Computed values

[HSE06 hybrid DFT] trigonal Ba3SrTaNbO9 in #156, under biaxial strain of +2% in the (0001) plane: theoretical band-gap energy = 4.54 eV
[SCAN+rVV10] BaRhIrSi2 in I-4m2: near-Fermi-level density of states (DOS, window half-width ≈ 0.2 eV) = 0.222 states/eV per atom
[r2SCAN meta-GGA] La2CoSiGe in Cm, -0.8% uniaxial strain along [100]: near-Fermi-level density of states (DOS, window half-width ≈ 0.2 eV) = 0.762 states/eV per atom
[PET-MAD-S 1.6+D3(BJ) (machine-learned potential)] rhombohedral BeMg3S2Se2 in #160: bulk modulus K = 59 GPa
[DFT-LDA] rhombohedral AgCu6 intermetallic in #166: formation energy per atom = 0.09 eV/atom
[DFT (PBEsol)] triclinic Au2CuPO4 in #1: volume per atom = 14.6 Å³ per atom
[r2SCAN meta-GGA] rhombohedral In5Ga3As5Sb3 in #160, under biaxial strain of +1.2% in the (0001) plane: lattice parameter along the a axis = 4.382 Å, lattice constant c = 84.77 Å, theoretical density = 5.382 g/cm³, mean nearest-neighbor separation = 2.623 Å, largest As–ligand distance in the first coordination shell = 2.671 Å, strain perpendicular to the (0001) plane = -0.672 %
[DFT-LDA] tetragonal tin telluride (SnTe3) in #129: bulk modulus K = 54 GPa
[HSE06 hybrid DFT] monoclinic indium sesquioxide in #12, under biaxial strain of +1.5% in the (001) plane: theoretical band-gap energy = 1.99 eV [expt.: unstrained In2O3 (cubic, Ia-3): band gap 2.8 eV]
[SevenNet-l3i5 (machine-learned potential)] trigonal Fe7Ni2 intermetallic in #164: VRH shear modulus G = 52.55 GPa, polycrystalline Young's modulus (Hill) = 132.6 GPa, elastic constant C11 = 198.1 GPa, elastic constant C12 = 58.62 GPa, elastic constant C13 = 28.73 GPa, elastic constant C33 = 207.3 GPa
[SCAN] hexagonal silicon dioxide in #182, -3% axial strain in the [1-100] direction (remark: doubtful: the cells may differ in a second way, such as a distortion that only some of them made, so their differences needn't come from the stated change): effective mass of electrons = 0.56 m₀ [expt.: SiO2 (amorphous): electron mass 0.5 m_e (film, tunnelling effective mass, thermally grown thin oxide, Fowler-Nordheim tunnelling)]
[DFT-LDA] monoclinic Sc2BiSbSe6 in #8, [001]–[010] shear strain: +3% (remark: doubtful: the k-points may have missed a band edge, or a crossing of bands): theoretical band-gap energy = 0.97 eV
[DFT (PBEsol)] orthorhombic SrBF5 in #31: theoretical band-gap energy = 7.65 eV
[MACE-MPA-0 (machine-learned potential)] orthorhombic thorium thallium lithium selenide (ThTlLiSe3) in #63: lowest zone-center optical phonon frequency (negative if imaginary) = 10.98 cm^-1
[MN12-L] Cu5Al2 in I4/mmm, at 2.5 GPa: reflectivity R(λ = 589 nm) = 69.83 %, RI at 589 nm = 1.155, absorption index k at 589 nm = 3.265, RI at 193 nm = 1.227, absorption index k at 193 nm = 1.859
[HSE12s] tetragonal ZrVCu2Ga4 intermetallic in #99, -1.5% axial strain in the [100] direction: theoretical band-gap energy = 0.00 eV
[PET-OMat-S (machine-learned potential)] Cr3Au5 in Cmmm, +3% biaxial strain in the (001) plane, other dimensions held (remark: not the ground state): strain energy per atom = 22.98 meV per atom, mean in-plane stress (negative in compression) = 6.626 GPa
[r2SCAN meta-GGA] tetragonal aluminum niobium carbide (Al4NbC5) in #87: volume per atom = 10.0 Å³ per atom
[r2SCAN+rVV10] double perovskite Ba2ZnMoO6: formation energy per atom = -2.67 eV/atom
[r2SCAN meta-GGA] rhombohedral lithium aluminum disulfide in #166: volume per atom = 19.5 Å³ per atom
[PBEsol+DMFT] rhombohedral ruthenium selenide (Ru3Se4) in #166: theoretical band-gap energy = 0.00 eV
[LAK] Ba3In2O6 in I4/mmm: theoretical band-gap energy = 1.47 eV [expt.: band gap 2.8 eV (tetragonal, powder)]
[HSEsol] monoclinic SrCaPd2Ga4Si2 in #5: near-Fermi-level density of states (DOS, window half-width ≈ 0.2 eV) = 0.223 states/eV per atom
[r2SCAN+rVV10] rhombohedral Sc2GeAt2 in #166 (remark: doubtful: it includes the strain energy of another functional's geometry): formation energy per atom = -1.25 eV/atom
[SCAN] bcc indium: volume per atom = 26.5 Å³ per atom [expt.: In (I4/mmm): volume 26.02 Å³/atom (diffraction)]
[DFT (PBEsol)] orthorhombic Ag3PSe4 in #31, under biaxial strain of +1.5% in the (001) plane (remark: doubtful: the gap is so narrow that the bands may be inverted): effective mass of electrons = 0.13 m₀
[PBEsol+DMFT] VWFe in P4/nmm: theoretical band-gap energy = 0.00 eV
[SevenNet-0 (machine-learned potential)] rhombohedral BaPdLiGa intermetallic in #160: VRH shear modulus G = 12.51 GPa, polycrystalline Young's modulus (Hill) = 33.92 GPa, elastic constant C11 = 71.06 GPa, elastic constant C12 = 44.34 GPa, elastic constant C13 = 26.47 GPa, elastic constant C33 = 40.83 GPa
[HSE06 hybrid DFT] Fe7Pt in Pmmm: net spin moment = 2.67 μB per atom
[PET-OMAD-S (machine-learned potential)] tetragonal barium silver gallium selenide (BaAg2GaSe4) in #121 (remark: without LO-TO splitting): ω_max(Γ) = 235 cm^-1
[r2SCAN meta-GGA] tetragonal MoRu4Cu intermetallic in #97, in the MoCo4Cu lattice: near-Fermi-level density of states (DOS, window half-width ≈ 0.2 eV) = 0.938 states/eV per atom
[r2SCAN meta-GGA] LaAuO2 in Pnnm: effective mass of electrons = 0.42 m₀